Simulation summary

PbSiAs₂ (R3m) / optB86b-vdW / density of states within about 0.2 eV of the Fermi level: 0.153 states/eV per atom / mean Fermi velocity: 3.733 10⁵ m/s
MgSnSeTe (P4/mmm), -1.5% uniaxial strain along [110] / PBE / volume: 27.0 Å³/atom
CaMgPt₆O₈ (Pm3̄) / PBE / volume: 12.3 Å³/atom
sodium hexafluorophosphate (Fm3̄m) / GW (G₀W₀@PBE) / calculated band gap: 12.34 eV
Al₂SeS (P3m1) / HSE06@PBE / calculated smallest direct gap: 3.147 eV
wurtzite zinc(II) oxide (P6₃mc), ε_[11̄00] = +1%, uniaxial / PW91 / volume: 12.2 Å³/atom [expt.: unstrained ZnO (P63mc): volume = 11.90 Å³/atom (293 K, diffraction)]
Sn₃S₂Se (P3̄m1) / PET-OMat-S (machine-learned potential) / elastic constant C44: 41.11 GPa / Poisson's ratio (Hill average): 0.304 / longitudinal speed of sound in a polycrystal: 3.989 km/s / transverse speed of sound in a polycrystal: 2.116 km/s / elastic Debye temperature: 238.0 K
RbLiSO4 (P63) / PBE / static dielectric constant: 5.6
Ta₂NbCrN₄ (P3m1) / r²SCAN (remark: doubtful) / density of states within about 0.2 eV of the Fermi level: 0.500 states/eV per atom
antiperovskite Lu₃InN (Pm3̄m) / PBE / volume: 20.7 Å³/atom [expt.: volume = 20.39 Å³/atom (diffraction)]
InAlSb₂ (P4̄m2), using the GaAlSb₂ cell parameters / PET-OMat-S (machine-learned potential) / elastic constant C44: 27.68 GPa / Poisson's ratio (Hill average): 0.363 / longitudinal speed of sound in a polycrystal: 4.187 km/s / transverse speed of sound in a polycrystal: 1.941 km/s / elastic Debye temperature: 209.2 K
YScGaN3 (Imm2) / PBEsol / formation energy: -1.27 eV/atom